DFT results

B3 BeTe, +1% uniaxial strain along [111] by PBEsol -> Poisson's ratio from the Hill-averaged bulk and shear moduli 0.220, speed of sound (longitudinal, polycrystalline) 4.724 km/s, transverse sound velocity vt of the polycrystalline aggregate 2.831 km/s, Debye characteristic temperature from elastic data 331.9 K
rock salt CHf (Fm3̄m, no. 225) by PBEsol -> Poisson's ratio from the Hill-averaged bulk and shear moduli 0.198, speed of sound (longitudinal, polycrystalline) 6.287 km/s, transverse sound velocity vt of the polycrystalline aggregate 3.856 km/s, Debye characteristic temperature from elastic data 549.9 K; vs expt.: Poisson's ratio 0.18 (cubic), Debye temperature 549 K (calorimetric, per gram-atom basis, average or preferred value, low-temperature heat capacity)
cubic BN, -1% biaxial strain in the (111) plane by PBEsol -> Poisson's ratio from the Hill-averaged bulk and shear moduli 0.132, speed of sound (longitudinal, polycrystalline) 16.29 km/s, transverse sound velocity vt of the polycrystalline aggregate 10.61 km/s, Debye characteristic temperature from elastic data 1932 K; vs expt.: unstrained BN (cubic, F-43m): Poisson's ratio 0.12 (polycrystal, 298 K), longitudinal speed of sound 16365 m/s (polycrystal, sintered single-phase compact); unstrained BN (zinc blende, F-43m): transverse speed of sound 11200 m/s (orientational average, inelastic X-ray scattering); unstrained BN (zincblende, F-43m): Debye temperature 1700 K (derived from infrared spectrum, infrared spectroscopy)
L12 GeNi₃ by PBEsol -> Poisson's ratio from the Hill-averaged bulk and shear moduli 0.303, speed of sound (longitudinal, polycrystalline) 6.084 km/s, transverse sound velocity vt of the polycrystalline aggregate 3.234 km/s, Debye characteristic temperature from elastic data 484.4 K
VMoN2 (Imm2) by PBEsol -> Poisson's ratio from the Hill-averaged bulk and shear moduli 0.230, speed of sound (longitudinal, polycrystalline) 9.376 km/s, transverse sound velocity vt of the polycrystalline aggregate 5.552 km/s, Debye characteristic temperature from elastic data 875.5 K
half-Heusler NbRuSb (F-43m) by PBEsol -> Poisson's ratio from the Hill-averaged bulk and shear moduli 0.331, speed of sound (longitudinal, polycrystalline) 5.543 km/s, transverse sound velocity vt of the polycrystalline aggregate 2.788 km/s, Debye characteristic temperature from elastic data 348.1 K
rock-salt RbBr (Fm-3m) by PBEsol -> Poisson's ratio from the Hill-averaged bulk and shear moduli 0.286, speed of sound (longitudinal, polycrystalline) 2.603 km/s, transverse sound velocity vt of the polycrystalline aggregate 1.424 km/s, Debye characteristic temperature from elastic data 138.2 K; vs expt.: Poisson's ratio 0.298 (rock salt, single crystal, 295 K, Hill average of single-crystal constants, ultrasonic pulse), longitudinal speed of sound 2.585 km/s (rock salt, single crystal, 295 K, Hill average of single-crystal constants, ultrasonic pulse), transverse speed of sound 1.403 km/s (isotropic speed), Debye temperature 136.3 K (NaCl structure, 0 K, from elastic constants, low-temperature limit)
MoNb (Pm3̄m, no. 221) by PBEsol -> Poisson's ratio from the Hill-averaged bulk and shear moduli 0.335, speed of sound (longitudinal, polycrystalline) 6.024 km/s, transverse sound velocity vt of the polycrystalline aggregate 2.998 km/s, Debye characteristic temperature from elastic data 395.1 K; vs expt.: Nb0.5Mo0.5 (alloy, bcc, Im-3m): Debye temperature 380 K (calorimetric)
zinc blende CdS (F4̄3m, no. 216) by PBEsol -> Poisson's ratio from the Hill-averaged bulk and shear moduli 0.372, speed of sound (longitudinal, polycrystalline) 4.192 km/s, transverse sound velocity vt of the polycrystalline aggregate 1.894 km/s, Debye characteristic temperature from elastic data 218.0 K; vs expt.: CdS (P63mc): longitudinal speed of sound 4.25 km/s (single crystal, low temperature, resonant Brillouin scattering), transverse speed of sound 1.8 km/s (300 K); CdS (hexagonal, P63mc): Poisson's ratio 0.38 (polycrystal, 293 K); CdS (wurtzite, P63mc): Debye temperature 220 K
Ge₂Si₂TaW (P4/mmm, no. 123) by r2SCAN -> Poisson's ratio from the Hill-averaged bulk and shear moduli 0.174, speed of sound (longitudinal, polycrystalline) 6.186 km/s, transverse sound velocity vt of the polycrystalline aggregate 3.887 km/s, Debye characteristic temperature from elastic data 520.1 K
alpha-cristobalite GeO₂ (P4₁2₁2, no. 92) by PBEsol (remark: doubtful) -> Poisson's ratio from the Hill-averaged bulk and shear moduli 0.071; vs expt.: GeO2 (amorphous, vitreous): Poisson's ratio 0.19 (77 K)
double perovskite Cs2AgInBr6 (Fm-3m) by r2SCAN -> Poisson's ratio from the Hill-averaged bulk and shear moduli 0.316, speed of sound (longitudinal, polycrystalline) 2.959 km/s, transverse sound velocity vt of the polycrystalline aggregate 1.534 km/s, Debye characteristic temperature from elastic data 158.0 K
V3Co (Pm-3n) by PBEsol -> Poisson's ratio from the Hill-averaged bulk and shear moduli 0.280, speed of sound (longitudinal, polycrystalline) 7.337 km/s, transverse sound velocity vt of the polycrystalline aggregate 4.059 km/s, Debye characteristic temperature from elastic data 587.0 K
BeS₂Zn (P4̄m2, no. 115), -0.5% uniaxial strain along [100] by PBEsol -> Poisson's ratio from the Hill-averaged bulk and shear moduli 0.277, speed of sound (longitudinal, polycrystalline) 6.592 km/s, transverse sound velocity vt of the polycrystalline aggregate 3.660 km/s, Debye characteristic temperature from elastic data 476.7 K
rock-salt HfN (Fm-3m) by PBEsol -> Poisson's ratio from the Hill-averaged bulk and shear moduli 0.257, speed of sound (longitudinal, polycrystalline) 6.070 km/s, transverse sound velocity vt of the polycrystalline aggregate 3.469 km/s, Debye characteristic temperature from elastic data 511.1 K; vs expt.: Poisson's ratio 0.25 (cubic), Debye temperature 421 K (B1, calorimetric, computed per mole of metal atoms, not per mole of all atoms, low-temperature specific heat)
HLi (Fm3̄m, no. 225) by LDA -> Poisson's ratio from the Hill-averaged bulk and shear moduli 0.070, speed of sound (longitudinal, polycrystalline) 10.96 km/s, transverse sound velocity vt of the polycrystalline aggregate 7.453 km/s, Debye characteristic temperature from elastic data 1237 K; vs expt.: Poisson's ratio 0.106 (isotropic average of measured elastic constants), longitudinal speed of sound 10.15 km/s (polycrystal, 298 K, 7Li isotope, Voigt average of single-crystal constants, ultrasound), transverse speed of sound 6.75 km/s (polycrystal, 298 K, 7Li isotope, ultrasound), Debye temperature 936 K (0 to 298 K, calorimetric, average over temperature range)
NaCl-type CaTe by rev-vdW-DF2 -> Poisson's ratio from the Hill-averaged bulk and shear moduli 0.232, speed of sound (longitudinal, polycrystalline) 4.115 km/s, transverse sound velocity vt of the polycrystalline aggregate 2.430 km/s, Debye characteristic temperature from elastic data 252.1 K
zinc-blende InP (F-43m), +3% uniaxial strain along [001] by PBEsol -> Poisson's ratio from the Hill-averaged bulk and shear moduli 0.286, speed of sound (longitudinal, polycrystalline) 4.750 km/s, transverse sound velocity vt of the polycrystalline aggregate 2.600 km/s, Debye characteristic temperature from elastic data 293.1 K; vs expt.: unstrained InP (F-43m): Poisson's ratio 0.292 (isotropic average of measured elastic constants), transverse speed of sound 3.1 km/s, Debye temperature 420 K; unstrained InP (zincblende, F-43m): longitudinal speed of sound 5.13 km/s (300 K)
AlRu₂W (Fm3̄m, no. 225) by PBEsol -> Poisson's ratio from the Hill-averaged bulk and shear moduli 0.403
CoMo₂Ni (Pmmm, no. 47) by PBEsol -> Poisson's ratio from the Hill-averaged bulk and shear moduli 0.301, speed of sound (longitudinal, polycrystalline) 6.568 km/s, transverse sound velocity vt of the polycrystalline aggregate 3.503 km/s, Debye characteristic temperature from elastic data 500.6 K
sulvanite Cu₃NbTe₄ by PBEsol -> Poisson's ratio from the Hill-averaged bulk and shear moduli 0.230, speed of sound (longitudinal, polycrystalline) 3.231 km/s, transverse sound velocity vt of the polycrystalline aggregate 1.912 km/s, Debye characteristic temperature from elastic data 215.2 K
CuIrW₂ (Pmm2, no. 25) by r2SCAN -> Poisson's ratio from the Hill-averaged bulk and shear moduli 0.339, speed of sound (longitudinal, polycrystalline) 4.988 km/s, transverse sound velocity vt of the polycrystalline aggregate 2.464 km/s, Debye characteristic temperature from elastic data 338.8 K
half-Heusler AgMgSb by PET-OMAD-S (machine-learned potential) -> Poisson's ratio from the Hill-averaged bulk and shear moduli 0.387, speed of sound (longitudinal, polycrystalline) 3.630 km/s, transverse sound velocity vt of the polycrystalline aggregate 1.561 km/s, Debye characteristic temperature from elastic data 185.9 K; vs expt.: AgMgSb (I-4c2): longitudinal speed of sound 3.36 km/s, transverse speed of sound 1.715 km/s
B1 PbSe by PBEsol -> Poisson's ratio from the Hill-averaged bulk and shear moduli 0.263, speed of sound (longitudinal, polycrystalline) 3.360 km/s, transverse sound velocity vt of the polycrystalline aggregate 1.905 km/s, Debye characteristic temperature from elastic data 206.6 K; vs expt.: Poisson's ratio 0.28, longitudinal speed of sound 3220 m/s (NaCl type), transverse speed of sound 1760 m/s, or 1.76 km/s (NaCl type), Debye temperature 138 K (200 K, calorimetric)
cubic AsB, +3% uniaxial strain along [111] by PBEsol -> Poisson's ratio from the Hill-averaged bulk and shear moduli 0.130, speed of sound (longitudinal, polycrystalline) 7.548 km/s, transverse sound velocity vt of the polycrystalline aggregate 4.921 km/s, Debye characteristic temperature from elastic data 668.3 K; vs expt.: unstrained AsB (cubic, F-43m): Poisson's ratio 0.22; unstrained AsB (zincblende, F-43m): Debye temperature 800 K
fluorite-type SrCl2 (Fm-3m) by PBEsol -> Poisson's ratio from the Hill-averaged bulk and shear moduli 0.326, speed of sound (longitudinal, polycrystalline) 4.268 km/s, transverse sound velocity vt of the polycrystalline aggregate 2.170 km/s, Debye characteristic temperature from elastic data 240.0 K; vs expt.: Poisson's ratio 0.313 (fluorite, single crystal, 300 K, isotropic Hill average from single-crystal elastic constants, ultrasonic pulse), longitudinal speed of sound 4.3 km/s (195 K, orientational average), transverse speed of sound 2.116 km/s (fluorite), Debye temperature 235.7 K (fluorite, single crystal, 300 K, from elastic constants, isotropic Hill average from single-crystal elastic constants, ultrasonic pulse)
B1 FRb by PBE -> Poisson's ratio from the Hill-averaged bulk and shear moduli 0.275, speed of sound (longitudinal, polycrystalline) 3.421 km/s, transverse sound velocity vt of the polycrystalline aggregate 1.905 km/s, Debye characteristic temperature from elastic data 220.1 K; vs expt.: Poisson's ratio 0.276 (298.15 K), longitudinal speed of sound 3.416 km/s (rock salt, 295 K, Hill average of single-crystal constants, ultrasonic pulse), transverse speed of sound 1.828 km/s (rock salt, 295 K, Hill average of single-crystal constants, ultrasonic pulse), Debye temperature 222 K (rocksalt, from elastic constants, zero-temperature value from experimental elastic constants)
Li (Fm-3m) by PET-OMAD-S (machine-learned potential) -> Poisson's ratio from the Hill-averaged bulk and shear moduli 0.294; vs expt.: Li (cubic, Im-3m): Poisson's ratio 0.3734 (298 K)
rock salt AlN by LDA -> Poisson's ratio from the Hill-averaged bulk and shear moduli 0.164, speed of sound (longitudinal, polycrystalline) 11.92 km/s, transverse sound velocity vt of the polycrystalline aggregate 7.556 km/s, Debye characteristic temperature from elastic data 1231 K; vs expt.: AlN (P63mc): longitudinal speed of sound 11350 m/s, transverse speed of sound 6.27 km/s (typical polycrystalline ceramic, density 3.23 g/cm3), Debye temperature 950 K; AlN (wurtzite, P63mc): Poisson's ratio 0.23 (ceramic)
perovskite KZnF3 (Pm-3m) by PBEsol -> Poisson's ratio from the Hill-averaged bulk and shear moduli 0.303, speed of sound (longitudinal, polycrystalline) 5.683 km/s, transverse sound velocity vt of the polycrystalline aggregate 3.022 km/s, Debye characteristic temperature from elastic data 423.6 K; vs expt.: Poisson's ratio 0.289 (cubic perovskite, 295 K, Hill average of measured single-crystal elastic constants, ultrasonic pulse), longitudinal speed of sound 5.733 km/s (cubic perovskite, 295 K, isotropic Hill average of measured single-crystal elastic constants, ultrasonic pulse), transverse speed of sound 3.121 km/s (perovskite, 295 K, Hill average of measured single-crystal constants, ultrasonic pulse), Debye temperature 437.3 K (cubic perovskite, 295 K, from elastic constants, from Hill-average sound velocities, ultrasonic pulse)
AlBNP (P3m1, no. 156), -0.5% uniaxial strain along [11-20] by PBEsol -> Poisson's ratio from the Hill-averaged bulk and shear moduli 0.227, speed of sound (longitudinal, polycrystalline) 10.41 km/s, transverse sound velocity vt of the polycrystalline aggregate 6.188 km/s, Debye characteristic temperature from elastic data 906.7 K
MgTe (F-43m) by PBEsol -> Poisson's ratio from the Hill-averaged bulk and shear moduli 0.355, speed of sound (longitudinal, polycrystalline) 3.708 km/s, transverse sound velocity vt of the polycrystalline aggregate 1.756 km/s, Debye characteristic temperature from elastic data 182.7 K